First-principles data

Task: estimate the PBEsol result for GaAlN2 (P4/mmm) (at 12 gigapascals).
Answer: cell volume per atom 8.5 A^3/atom

Task: estimate the TM result for Ti3Al5 (Pmmm).
Answer: cell volume per atom 15.7 A^3/atom

Task: estimate the LDA result for calcium diazenide (I4/mmm).
Answer: cell volume per atom 11.9 A^3/atom

Task: estimate the PET-OMAD-S (machine-learned potential) result for LaRhAl4Si2 (P4/mmm).
Answer: cell volume per atom 17.8 A^3/atom

Task: estimate the LDA result for BaZn2SiSn (I4mm).
Answer: cell volume per atom 21.5 A^3/atom

Q: What does LDA give for Nb3W (Fm-3m)?
A: The cell volume per atom is 16.6 A^3/atom.

Q: What does PET-OMat-S (machine-learned potential) give for PtNi2Al3 (P4/mmm)?
A: The cell volume per atom is 12.9 A^3/atom.

Q: What does r2SCAN give for ScNb2Zn6 (P6/mmm)?
A: The cell volume per atom is 15.7 A^3/atom.

Q: What does WC give for LiF3 (R-3m) (remark: doubtful: it relaxed to a cell whose proportions differ from the given one's by over 8%)?
A: The cell volume per atom is 10.8 A^3/atom.

Q: What does PBEsol give for NbRu5Al4 (P4/mmm)?
A: The cell volume per atom is 13.7 A^3/atom.

Task: estimate the GFN1-xTB (tight binding) result for InGa6P5As2 (R3m).
Answer: cell volume per atom 23.1 A^3/atom

Task: estimate the optB88-vdW result for Sn7C (P-43m).
Answer: cell volume per atom 30.7 A^3/atom

Q: What does r2SCAN give for HfRu2Cd (P4/mmm)?
A: The cell volume per atom is 16.4 A^3/atom.

Q: What does LDA give for HfNb3P4 (Pm-3m)?
A: The cell volume per atom is 16.0 A^3/atom.

Q: What does optB88-vdW give for CdHg3ZnSe5 (R3m)?
A: The cell volume per atom is 29.1 A^3/atom.

Q: What does r2SCAN give for SnGe6Si (R3m)?
A: The cell volume per atom is 24.0 A^3/atom.

Q: What does PBEsol give for Li2TiSe3 (Imm2)?
A: The cell volume per atom is 23.9 A^3/atom.

Measurements on unstrained MnAlGe (P4/nmm) find a volume of 15.15 Å³/atom (diffraction).
Q: What does HSE06 give for Cu2Sb-type MnAlGe (P4/nmm) (+2% uniaxial strain along [001]) (remark: doubtful)?
A: The cell volume per atom is 16.7 A^3/atom.

Q: What does r2SCAN give for TaW2N3 (P31m)?
A: The cell volume per atom is 12.1 A^3/atom.

Task: estimate the r2SCAN result for yavapaiite-type BaHfP2O8.
Answer: cell volume per atom 14.9 A^3/atom

Q: What does r2SCAN give for Ba4ZnCd (Cmmm)?
A: The cell volume per atom is 45.8 A^3/atom.

Q: What does rMS-RPBEl give for Au2AgIn2Sn (P-4m2) (-1.5% (001) biaxial strain)?
A: The cell volume per atom is 22.9 A^3/atom.

Experiment gives Cs2LiYCl6 (Fm-3m) a volume of 28.82 Å³/atom (diffraction).
Q: What does r2SCAN give for CLYC (CLYC)?
A: The cell volume per atom is 28.7 A^3/atom.

Task: estimate the PET-OMat-S (machine-learned potential) result for SrCu2SiS3Se (P1) (-0.8% (001) biaxial strain).
Answer: cell volume per atom 21.4 A^3/atom